Simulation summary

Q: What does DFT-PBEsol give for TbNi₃CuZn (R3m)?
A: The mean atomic volume is 13.4 Å³/atom.

Q: What does DFT-r2SCAN give for TiPtAl5 (P4/mmm)?
A: The mean atomic volume is 16.3 Å³/atom.

Q: What does DFT-r2SCAN give for KB2F7 (R-3)?
A: The mean atomic volume is 13.3 Å³/atom.

Task: estimate the DFT-r2SCAN result for LaFeH₇ (R3m).
Answer: mean atomic volume 7.7 Å³/atom

Task: estimate the r²SCAN+rVV10 result for BaPt (P6₃/mmc).
Answer: mean atomic volume 29.9 Å³/atom
In experiments on it, the volume is 30.01 Å³/atom (293 K, diffraction).

Q: What does DFT-PBE give for LiOs (P4/nmm)?
A: The mean atomic volume is 14.6 Å³/atom.

Q: What does DFT-r2SCAN give for Er3Pt2 (I4/mcm)?
A: The mean atomic volume is 22.6 Å³/atom.

Q: What does DFT-r2SCAN give for Sc₂Ti₂O₇ (C2/m)?
A: The mean atomic volume is 13.1 Å³/atom.

Task: estimate the DFT-PBE result for Sr₅Al₉ (R3̄m).
Answer: mean atomic volume 25.3 Å³/atom
Experimentally, Sr5Al9 (R-3m) has a volume of 25.47 Å³/atom (diffraction).

Q: What does DFT-r2SCAN give for Ba₆Sr₂Pt₃P₃ (R3)?
A: The mean atomic volume is 31.6 Å³/atom.

Task: estimate the r²SCAN+rVV10 result for AlVO₄ (C2/m).
Answer: mean atomic volume 10.5 Å³/atom

Q: What does r²SCAN+D4 give for NbON (P4/nmm)?
A: The mean atomic volume is 11.8 Å³/atom.
Measurements on NbON (P21/c) find a volume of 10.65 Å³/atom (diffraction).

Task: estimate the r²SCAN+rVV10 result for La4In (I4/m).
Answer: mean atomic volume 32.5 Å³/atom

Q: What does DFT-r2SCAN give for Cu₂SiSe₃ (P1̄)?
A: The mean atomic volume is 22.4 Å³/atom.

Task: estimate the DFT-r2SCAN result for Ni₃₁Ge₆Si₆ (P321).
Answer: mean atomic volume 11.0 Å³/atom

Task: estimate the r²SCAN+rVV10 result for LuAuPb (F4̄3m).
Answer: mean atomic volume 24.8 Å³/atom

Q: What does r²SCAN+rVV10 give for BaYSb (I4/mmm)?
A: The mean atomic volume is 35.8 Å³/atom.

Task: estimate the DFT-r2SCAN result for AuMo₆S₈ (R3̄).
Answer: mean atomic volume 18.4 Å³/atom

Task: estimate the r²SCAN+rVV10 result for Mg₂PtSi (P6₃/mmc).
Answer: mean atomic volume 16.7 Å³/atom
Measurements on it find a volume of 16.73 Å³/atom (diffraction).

Q: What does DFT-r2SCAN give for Cs₂BaW₂O₈ (C2/c)?
A: The mean atomic volume is 20.1 Å³/atom.

Task: estimate the r²SCAN+rVV10 result for BaTeO₃ (P2₁/m).
Answer: mean atomic volume 18.3 Å³/atom
When BaTeO3 (P21/m) is measured, the volume is 18.76 Å³/atom (diffraction).

Task: estimate the HSE06+D3 result for Si₃As₂I₃ (P312).
Answer: mean atomic volume 31.8 Å³/atom

Task: estimate the DFT-PBE result for NbPt₂ (Immm).
Answer: mean atomic volume 16.1 Å³/atom
Measurements on NbPt2 (Immm) find a volume of 15.60 Å³/atom (diffraction).

Task: estimate the DFT-r2SCAN result for NaCaPtSn (F4̄3m).
Answer: mean atomic volume 20.8 Å³/atom

Q: What does DFT-r2SCAN give for MgNiSi (Pnma)?
A: The mean atomic volume is 13.8 Å³/atom.

Task: estimate the DFT-r2SCAN result for Cs₂SrTa₂O₇ (I4/mmm).
Answer: mean atomic volume 16.2 Å³/atom

Q: What does DFT-r2SCAN give for TiPt5P (P4/mmm)?
A: The mean atomic volume is 15.2 Å³/atom.

Task: estimate the r²SCAN+rVV10 result for LiCdPO₄ (I4̄).
Answer: mean atomic volume 11.3 Å³/atom
When LiCdPO4 (Pna21) is measured, the volume is 11.54 Å³/atom (diffraction).

Task: estimate the HSE06+D3 result for PbReO₄Cl (Pmn2₁).
Answer: mean atomic volume 16.9 Å³/atom
In the lab, it shows a volume of 17.10 Å³/atom (173 K, diffraction).

Task: estimate the DFT-r2SCAN result for YThN₂ (I4₁/amd).
Answer: mean atomic volume 16.1 Å³/atom

Q: What does DFT-r2SCAN give for Ca₄IrAl₃Si₂ (Amm2)?
A: The mean atomic volume is 23.4 Å³/atom.

Task: estimate the DFT-r2SCAN result for PrAg₂Ge₂ (I4/mmm).
Answer: mean atomic volume 20.5 Å³/atom